DFT results

compound, symmetry, case, functional, remark, electron affinity [eV], expt.
(112̄0) Tl₂TiF₆ surface, "P3̄m1, trigonal", 11.8 Å film, DFT-r2SCAN, -, 4.0, -
gallium monophosphide (GaP), -, "(1 1 0) surface, 15.6 Å film", r2SCAN+rVV10, -, 4.2, "electron affinity = 3.74 eV ((110) face, photoemission ionisation energy less the band gap)"
(112̄0) ordered InAs₀.₅P₀.₅ surface, "P3m1, trigonal", 8.4 Å film, BLYP, -, 3.8, -
(1 1 0) Ba₂ZnMoO₆ surface, "Fm3̄m, cubic", 8.7 Å film, WC, -, 3.7, -
BiSc₂SbTe₆, -, atomically thin sheet, DFT-PBE, doubtful, 4.3, -
boron monoarsenide (BAs), -, "substitutional Ge on the B site (GeB) in a sheet, 1 in 16", HSEsol, "doubtful: the step to a band edge, which was taken from another method's bands, may not hold here", 4.8, -
rubidium bromide (RbBr), -, "(001)-oriented slab, about 10 Å thick, with K for the outermost Rb", DFT-HSE06, -, 1.5, -
beta-indium(II) selenide, -, "atomically thin sheet, 1 layer", HSE06@PBE, -, 4.1, "InSe (layered, R3m): electron affinity = 4.45 eV (few layers)"